Computed values

MgCdZn4O6 [P3m1] by SevenNet-0 (machine-learned potential) => elastic stiffness constant C44 26.34 GPa, ω_max(Γ) of the simulation cell 576.5 cm-1
FeCoNi [I4mm] by MEAM (force field) => elastic stiffness constant C44 84.81 GPa, Poisson's ratio (Hill) 0.338, speed of sound (longitudinal, polycrystalline) 5.821 km/s, isotropic aggregate V_S 2.880 km/s, Debye temperature (elastic) 428.4 K [experiment: FeCoNi (alloy, Fm-3m): Poisson's ratio = 0.34 (isotropic average from single-crystal sound velocities)]